According to GGA-PBE, CuPb$_3$Zr$_5$ (No. 193) (at 0.5 GPa) has a volume of 22.0 Å³/atom.
According to GGA-PBEsol, molybdenum trisulfide (No. 221) has a calculated band gap of 0.00 eV.
According to rev-vdW-DF2, NbSe$_3$TeW (No. 156) (+3% biaxial strain parallel to (0001), zero out-of-plane strain) has a mean distance to the nearest neighbour of 2.633 Å, a shortest distance from W to its first shell of neighbours of 2.582 Å and a longest distance from W to its first shell of neighbours of 2.752 Å.
According to GGA-PBE, O$_3$PbRb$_2$ (No. 36) has a calculated band gap of 1.32 eV.
According to MACE-MPA-0 (machine-learned potential), manganite (HMnO$_2$) (at 4 GPa) has a volume of 8.6 Å³/atom. When HMnO2 (P21/c) at ambient pressure is measured, the volume is 8.45 Å³/atom (diffraction).
At the GGA-PBEsol level, La2Pd2ZnSn (Pc) (+2.4% biaxial strain in the (100) plane) shows a volume of 22.8 Å³/atom.
According to revTPSS, silicon carbide (No. 44) has a density of states within about 0.2 eV of the Fermi level of 0.135 states/eV per atom.
According to GGA-PBE, Be$_3$O$_4$Zn (No. 38) ([010] axis strained by +2.25%, remaining dimensions unchanged) (remark: without LO-TO splitting) has a top optical phonon of 864 cm-1.
According to revPBE, SnSi5Ge6 (Pmm2) has a calculated band gap of 0.24 eV.
At the GGA-PBE level, α-iron shows a net moment of 2.29 μB/atom. Experimentally, Fe (Im-3m) has a saturation moment per atom of 2.22 μB (ground state).
According to HSE, ordered Sb$_2$S$_{1.5}$Te$_{1.5}$ (No. 10) (remark: doubtful: the k-points may have missed a band edge, or a crossing of bands) has a calculated band gap of 0.22 eV.
At the PBE+U level, Co$_3$Mn$_4$O$_{12}$Pb (No. 148) shows a net moment of 1.05 μB/atom.
According to r²SCAN, Cr$_4$Mg$_5$O$_{15}$Zr (No. 25) has a largest spin moment on one atom of 2.020 μB.
According to SevenNet-0 (machine-learned potential), wurtzite LiF (P63mc) has a volume of 10.6 Å³/atom. As measured, LiF (Fm-3m) has a volume of 8.17 Å³/atom (diffraction).
At the LDA level, Be2Si (Fm-3m) (+0.5% biaxial strain in the (001) plane) shows a volume of 11.8 Å³/atom.
According to GGA-PBE, ordered In$_{1.5}$Al$_{0.5}$O$_3$ (No. 146) (biaxial ε$_∥$ = +2.4%, (10$\bar{1}$0) plane) has a calculated band gap of 1.34 eV.
At the LAK level, alpha-Sr3P2O8 (R-3m) (-1% uniaxial strain along [11-20]) shows a hole mass (harmonic mean over directions) of 2.136 m_e, an energy relative to the unstrained cell of 0.647 meV/atom and a uniaxial stress, positive in tension of -1.300 GPa.
According to PBE+U, O$_7$VY$_3$ (No. 20) has a largest spin moment on one atom of 0.000 μB.
According to GGA-PBE, scandium tantalate (No. 30) has a mean electron mass of 1.48 m_e.
At the PET-MAD-S 1.6 (machine-learned potential) level, PbPd$_5$Sn (No. 160) shows an energy of formation of -0.29 eV/atom.
According to GGA-PBEsol, Pb$_3$Si$_5$ (No. 25) ([100] axis strained by +1%, remaining dimensions unchanged) has a density of states within about 0.2 eV of the Fermi level of 0.268 states/eV per atom, an energy relative to the unstrained cell of 0.567 meV/atom and a uniaxial stress, positive in tension of 0.739 GPa.
At the GGA-PBEsol level, CdMg$_2$O$_4$Zn (No. 115) (-1% [110] uniaxial strain) shows a lattice constant a of 3.310 Å, a lattice constant c of 9.373 Å, a density of 4.697 g/cm³, a mean distance to the nearest neighbour of 2.003 Å, a shortest distance from O to its first shell of neighbours of 1.975 Å and a longest distance from O to its first shell of neighbours of 2.188 Å.
At the GFN1-xTB (tight binding) level, SnGe (C2/m) (+1.5% biaxial strain in the (010) plane) shows an energy relative to the unstrained cell of 9.002 meV/atom and a mean in-plane stress, positive in tension of 4.666 GPa.
According to PBE+rVV10L, bct tin (No. 139) has a density of states within about 0.2 eV of the Fermi level of 0.519 states/eV per atom and a mean Fermi velocity of 15.69 10⁵ m/s.
According to GGA-PBEsol, Li4PH (I41/a) has a hole mass (harmonic mean over directions) of 1.302 m_e, a shear modulus (Hill average) of 14.09 GPa, a Young's modulus (Hill average) of 36.65 GPa, an elastic constant C11 of 41.80 GPa and an elastic constant C12 of 23.00 GPa.
At the GGA-PBEsol level, ordered W$_{0.75}$Mo$_{0.25}$O$_3$ (No. 107) shows a calculated band gap of 0.34 eV.
At the LDA level, tetragonal SRO (No. 140) shows a lattice constant a of 5.454 Å, a lattice constant c of 7.779 Å, a density of 6.795 g/cm³, a mean distance to the nearest neighbour of 2.062 Å, a shortest distance from O to its first shell of neighbours of 1.945 Å and a longest distance from O to its first shell of neighbours of 1.964 Å. As measured, SrRuO3 (orthorhombic, Pnma) has a density of 6.484 g/cm³.
According to RPBE, SiGeO4 (P21) has a mean electron mass of 0.57 m_e.
According to PBE+D3(BJ), ordered Cd$_{0.5}$Zn$_{0.5}$O (No. 156) (biaxial ε$_∥$ = +2.4%, (0001) plane) has an energy relative to the unstrained cell of 6.279 meV/atom and a mean in-plane stress, positive in tension of 3.033 GPa.
At the GGA-PBE level, rocksalt lead telluride (No. 225) (biaxial ε$_∥$ = +0.5%, (001) plane) shows a calculated band gap of 0.82 eV. In the lab, unstrained PbTe (rock salt, Fm-3m) shows a band gap of 0.32 eV (300 K, earlier experiment).
According to LDA, h-boron nitride has a calculated band gap of 3.41 eV. Experiment gives it a band gap of 5.9 eV (hexagonal, direct).
At the MACE-MPA-0 (machine-learned potential) level, CoPtNi6Si4 (Pm) (-0.8% uniaxial strain along [010]) shows an energy relative to the unstrained cell of 0.459 meV/atom and a uniaxial stress, positive in tension of -1.587 GPa.